Formula & Space group & System & Theory & Remark & Result & lab value \\
\hline
Sb$_{2}$V$_{3}$ & R-3m & (0001) biaxial strain, ε = -1% & r²SCAN & - & calculated band gap 0.00 eV & unstrained Sb2V3 (R-3m): band gap = 0 eV (a metal, no gap) \\
ordered MgSn$_{0.5}$Si$_{0.5}$N$_{2}$ & Ama2 & - & PET-OMat-S+D3(BJ) (machine-learned potential) & - & volume 12.2 Å³ per atom & - \\
rocksalt zirconium(III) nitride & - & (110) biaxial strain, ε = +3% & GGA-PBEsol & - & volume 12.3 Å³ per atom & unstrained ZrN (Fm-3m): volume = 11.99 Å³/atom (diffraction) \\
As$_{3}$GaIn$_{2}$ & I-4m2 & (001) biaxial strain, ε = -1.2% & PET-OMat-S (machine-learned potential) & - & volume 27.3 Å³ per atom & - \\
BaPb2As2O8 & P1 & +2% biaxial strain in the (010) plane, other dimensions held & GGA-PBEsol & - & electron effective mass 0.51 electron masses & - \\
ScYAlN3 & P3m1 & - & MACE-MPA-0+D3(BJ) (machine-learned potential) & without LO-TO splitting & highest zone-center phonon 668 cm⁻¹ & - \\
ordered HgS$_{0.5}$Se$_{0.5}$ & P3m1 & (0001) biaxial strain, ε = -1.5% & PBE0 & - & calculated band gap 0.00 eV & - \\
GeSi$_{13}$ & R3m & - & Tersoff (force field) & - & volume 20.2 Å³ per atom & - \\
CoW$_{7}$ & Im-3m & - & GGA-PBE & - & formation energy 0.11 eV per atom & - \\
Na2MoO4 & Cmcm & - & GGA-PBE & - & lowest optical phonon at the zone centre (negative if imaginary) 40.01 cm⁻¹ & - \\
ordered Sc$_{0.5}$In$_{0.5}$N & P3m1 & - & PET-OMat-S (machine-learned potential) & without LO-TO splitting & highest zone-center phonon 556 cm⁻¹ & - \\
B$_{2}$CoFePd$_{2}$ & Fmm2 & - & GGA-PBEsol & - & density of states within about 0.2 eV of the Fermi level 0.828 states/eV per atom; spin polarisation near the Fermi level -46.61 %; largest spin moment on one atom 2.276 μB & - \\
body-centered cubic elemental ruthenium & - & - & GGA-PBE & - & density of states within about 0.2 eV of the Fermi level 1.993 states/eV per atom; mean Fermi velocity 3.616 10⁵ m/s & - \\
ordered In$_{0.5}$Al$_{0.5}$P$_{0.5}$Sb$_{0.5}$ & P3m1 & lattice fixed to that of GaAlPSb & DFT-LDA & - & calculated band gap 0.29 eV & - \\
ordered SrHf$_{0.5}$Zr$_{0.5}$O$_{3}$ & Pmm2 & - & GGA-PBE & doubtful & hole mass (harmonic mean over directions) 1.696 m_e & - \\
Rb$_{2}$SiF$_{6}$ (rubidium silicofluoride) & Fm-3m & - & WC & - & volume 16.8 Å³ per atom & - \\
ordered AlP$_{0.25}$As$_{0.75}$ & Pmm2 & - & PET-MAD-S 1.6 (machine-learned potential) & - & lowest optical phonon at the zone centre (negative if imaginary) 89.51 cm⁻¹ & - \\
RbCd4P3 & R-3m & on the lattice of KCd4P3 & GGA-PBEsol & - & calculated band gap 0.00 eV & - \\
Al$_{4}$As$_{4}$BiIn$_{2}$P & P3m1 & external pressure of 4.5 GPa & r²SCAN & doubtful: the k-mesh, or the interpolation on it, may be too coarse & lattice constant c 20.26 Å & - \\
AlBAs2 & R3m & - & SevenNet-l3i5 (machine-learned potential) & - & volume 18.9 Å³ per atom & - \\
ordered Sc$_{0.5}$Al$_{0.5}$N & Cm & +3% uniaxial strain parallel to [001] & r²SCAN & - & energy relative to the unstrained cell 2.217 meV/atom; uniaxial stress, positive in tension 2.379 GPa & - \\
AgAlCoTi & P4mm & (001) biaxial strain, ε = -2.4% & MACE-MPA-0 (machine-learned potential) & - & lowest optical phonon at the zone centre (negative if imaginary) 94.07 cm⁻¹ & - \\
ZrHf2N4 & R3m & - & r²SCAN & doubtful: it includes the strain energy of another functional's geometry & formation energy -1.83 eV per atom & - \\
rutile hafnium(IV) oxide & - & - & GGA-PBE & doubtful: it includes the strain energy of another functional's geometry & energy relative to the fluorite structure -59.99 meV/atom & - \\
BiHgO$_{2}$ & P4mm & - & PBE+D3(BJ) & - & density 10.22 g/cm³; mean distance to the nearest neighbour 2.293 Å; lattice constant a 3.987 Å; lattice constant c 4.512 Å; mean distance from the Hg site to its 4 nearest neighbours 2.403 Å & - \\
Hf$_{2}$N$_{7}$Zr$_{5}$ & R-3m & (0001) biaxial strain, ε = -2.25% & GGA-PBE & - & strain normal to the (0001) plane 1.951 % & - \\
ordered AlSe$_{0.5}$S$_{0.5}$ & P-6m2 & - & DFT-LDA & - & calculated band gap 1.09 eV & - \\
FePt & Pm-3m & lattice fixed to that of CoFe & EAM (force field) & - & shear modulus (Hill average) 113.5 GPa; Young's modulus (Hill average) 309.9 GPa; elastic constant C11 464.6 GPa; elastic constant C12 345.3 GPa; elastic constant C44 174.2 GPa; Poisson's ratio (Hill average) 0.366 & unstrained FePt (P4/mmm): shear modulus = 90.5 GPa (293 K, electromagnetic acoustic resonance), Young's modulus = 237.2 GPa (293 K, electromagnetic acoustic resonance), Poisson's ratio = 0.31 (293 K, electromagnetic acoustic resonance) \\
Al$_{3}$AsP$_{2}$ & P3m1 & - & GGA-PBEsol & - & hole mass (harmonic mean over directions) 0.307 m_e; shear modulus (Hill average) 43.60 GPa; Young's modulus (Hill average) 111.0 GPa; elastic constant C11 148.5 GPa; elastic constant C12 52.97 GPa & - \\
CNNbV & P3m1 & - & GGA-PBE & - & resistivity times mean free path, ρλ (in the basal plane) 10.07 10⁻¹⁶ Ω m²; resistivity times mean free path, ρλ (along c) 10.09 10⁻¹⁶ Ω m² & - \\
wurtzite InN & P63mc & - & GGA-PBE & - & shear modulus (Hill average) 53.63 GPa; Young's modulus (Hill average) 140.6 GPa; elastic constant C11 202.8 GPa; elastic constant C12 95.44 GPa; elastic constant C13 77.47 GPa; elastic constant C33 210.8 GPa & C12 = 104 GPa (298 K); InN (P63mc): C11 = 225 GPa (film, grazing-incidence inelastic x-ray scattering), C13 = 108 GPa (film, grazing-incidence inelastic x-ray scattering), C33 = 265 GPa (film, grazing-incidence inelastic x-ray scattering) \\
HfN$_{6}$Ti$_{5}$ & P2/m & (001) biaxial strain, ε = -3.6% & DFT-LDA & - & density of states within about 0.4 eV of the Fermi level 0.367 states/eV per atom & - \\